| crystal | space group | system | functional | volume [Å³/atom] | expt. |
|---|---|---|---|---|---|
| La₂Ir₂Sn | P4/mbm | - | r2SCAN+rVV10 | 23.4 | - |
| CrSi | P2₁3 | - | GGA-PBEsol | 11.8 | volume = 12.33 Å³/atom (diffraction) |
| ScTiN2 | C2/m | - | r²SCAN | 10.3 | - |
| Y4Sb3 | I-43d | no spin | r²SCAN | 27.8 | Y4Sb3 (I-43d): volume = 26.47 Å³/atom (diffraction) |